Simulation summary

Formula  Symmetry  System  experiment  Method  Remark  Result
Ta2WPtSe8  P-6m2  -  -  LDA  -  average DOS within approximately ±0.4 eV of the Fermi level 0.544 states/eV per atom
cubic ZrCo5  F-43m, #216  -  -  PBEsol  -  formation energy -0.15 eV per atom
BaSi4O9  P-6c2  -  -  M05-2X  -  calculated energy band gap 9.23 eV
Cd4ZnO5  R3m  at 4 GPa  Cd0.8Zn0.2O (alloy, Fm-3m): optical gap 2.52 eV (film, Optical gap)  PBEsol+D3  -  calculated energy band gap 0.00 eV
monoclinic Hf2Te3OCl4  Cm, #8  -  -  rev-vdW-DF2  -  average volume per atom 25.7 Å3/atom
orthorhombic Ti4MoGeSi2  Cmcm, #63  -  -  PBEsol  -  calculated energy band gap 0.00 eV
AgFeS2  P63/mmc  -  -  WC  doubtful: it includes the strain energy of another functional's geometry  formation energy -0.32 eV per atom
alpha-cristobalite germanium dioxide  -  biaxially strained by +0.8% in the (100) plane  unstrained GeO2 (rutile, P42/mnm): band gap 4.68 eV  AK13  -  calculated smallest direct gap 5.114 eV